Simulation summary

Q: What does PBEsol give for NiFe [P2/m]?
A: The density of states within about 0.2 eV of the Fermi level is 0.826 states/eV per atom, the spin polarisation near the Fermi level is -52.65 % and the largest spin moment on one atom is 2.568 μB.
In experiments on Fe0.5Ni0.5 (alloy, Fm-3m), the ordered moment is 2.6 μB (for Fe, neutron diffraction and magnetometry).

Task: estimate the r²SCAN result for CsCl-type ScAg.
Answer: volume 19.9 Å³ per atom
When ScAg (Pm-3m) is measured, the volume is 19.86 Å³/atom (diffraction).

Task: estimate the rigid-ion Morse (force field) result for ordered Ge0.75Si0.25O2 [Cmmm, No. 65] (+1.5% biaxial strain in the (100) plane).
Answer: energy relative to the unstrained cell 7.485 meV/atom and mean in-plane stress, positive in tension 8.527 GPa

Task: estimate the PET-OMat-S (machine-learned potential) result for Ga3AlAs3Sb [Cm, No. 8] (+0.8% uniaxial strain along [001]).
Answer: volume 25.3 Å³ per atom

Task: estimate the LDA result for Hg3S2Se [C2, No. 5].
Answer: hole mass (harmonic mean over directions) 1.082 m_e

Q: What does PBEsol give for CsRbYTlCl6 [F-43m]?
A: The energy of formation is -1.97 eV per atom.

Task: estimate the r2SCAN+rVV10 result for HfMo2N3 [P63/mmc].
Answer: density of states within about 0.4 eV of the Fermi level 0.328 states/eV per atom

Q: What does LDA give for Ga4NAs3 [I-42m, No. 121]?
A: The volume is 19.0 Å³ per atom.

Q: What does SevenNet-l3i5 (machine-learned potential) give for Ni3Au2Cd3 [Pmmm, No. 47] (remark: without LO-TO splitting)?
A: The top optical phonon is 195 cm⁻¹.

Q: What does GFN1-xTB (tight binding) give for NbW3S7Se [Pm, No. 6] (+1.5% uniaxial strain along [010])?
A: The density of states within about 0.4 eV of the Fermi level is 0.329 states/eV per atom, the energy relative to the unstrained cell is 1.974 meV/atom and the uniaxial stress, positive in tension is 2.301 GPa.

Q: What does PBE give for Ti4CoBi2 [I4/mcm, No. 140]?
A: The largest spin moment on one atom is 0.000 μB.

Q: What does PBE0 give for P2O3 [Pccn]?
A: The computed band gap is 4.27 eV.